Computed values

1. Cs2AgCl7 in I4/mmm, +0.8% uniaxial strain along [001]: GGA-PBEsol volume per atom 30 Å^3/atom
2. Zr2Ru3Si in R-3m: r²SCAN volume per atom 16 Å^3/atom
3. CaS2 in Immm, #71: GGA-PBEsol volume per atom 23 Å^3/atom
4. AlAsSiSe in P3m1, #156: r²SCAN+D3(BJ) volume per atom 24 Å^3/atom
5. ordered GeS0.2Se0.6Te0.2 in R3m, #160, +0.5% (0001) biaxial strain: PET-OMAD-S (machine-learned potential) volume per atom 22 Å^3/atom
6. VIr in Cmcm: r²SCAN+SOC volume per atom 14 Å^3/atom; vs lab value: VIr (P4/mmm): volume = 13.79 Å³/atom (diffraction)
7. Ti2AgAl3 in R-3m, #166: TM volume per atom 16 Å^3/atom
8. Mg3Cu2Sn in P4/mmm: GGA-PBEsol volume per atom 18 Å^3/atom
9. In3AlAs3Sb in Pmm2, at 0.5 GPa: N12-SX volume per atom 28 Å^3/atom
10. δ-GaSe in P63mc, #186, under uniaxial strain of -1% in the [1-100] direction: rVV10 volume per atom 26 Å^3/atom; vs lab value: unstrained GaSe (P63mc): volume = 24.41 Å³/atom (diffraction)
11. TaMoW8 in P-1, #2: GGA-PBEsol volume per atom 16 Å^3/atom
12. SrHfO3 in Imma, #74: GGA-PBEsol volume per atom 14 Å^3/atom
13. ZrCu5P in P4/mmm, #123: GGA-PBEsol volume per atom 14 Å^3/atom
14. Zn2Sb in P63/mmc, #194: r²SCAN volume per atom 20 Å^3/atom
15. Sr2Bi2O7 in Imma: GGA-PBEsol volume per atom 15 Å^3/atom
16. MgY3N in Pm-3m, #221, +3% (001) biaxial strain: r²SCAN volume per atom 24 Å^3/atom
17. Hf2Ni in I4/mcm, #140: vdW-DF-cx volume per atom 17 Å^3/atom; vs lab value: volume = 17.95 Å³/atom (diffraction)
18. V2PdGa in P4/mmm, #123: MS-PBEl volume per atom 14 Å^3/atom
19. anti-Ruddlesden–Popper Ca4As2O in I4/mmm: PBEsol+D3(BJ) volume per atom 21 Å^3/atom
20. Mn2N in P63/mmc, #194, +3.6% (0001) biaxial strain: vdW-DF-cx volume per atom 9 Å^3/atom
21. Ca2ScRuO6 in Fm-3m, #225: mBEEF (remark: not the ground state) volume per atom 12 Å^3/atom
22. Nb2MoZn in P4/mmm, -0.75% uniaxial strain along [110]: r²SCAN volume per atom 16 Å^3/atom
23. CuMn2InTe4 in I-42m: MACE-MPA-0+D3(BJ) (machine-learned potential) volume per atom 30 Å^3/atom
24. Rb2HOBr in P21/m, #11: DFT-LDA volume per atom 24 Å^3/atom
25. Sn3Ge3C2 in R3m: HSE volume per atom 19 Å^3/atom
26. Ta2NbSi in Ama2, #40, -1% (010) biaxial strain: GGA-PBEsol volume per atom 16 Å^3/atom
27. α-NaN3: r²SCAN+D3(BJ) volume per atom 14 Å^3/atom
28. RhCoP in F-43m: MACE-MPA-0 (machine-learned potential) volume per atom 13 Å^3/atom
29. Ga3NP2 in Imm2: MACE-MPA-0+D3(BJ) (machine-learned potential) volume per atom 17 Å^3/atom
30. Y3CuGa2Al3 in P-62m, #189: DFT-LDA volume per atom 19 Å^3/atom
31. RuPb2 in I4/mcm, #140, under 6 GPa: rev-vdW-DF2 volume per atom 21 Å^3/atom
32. YOs in P63/mmc, #194: HSE volume per atom 23 Å^3/atom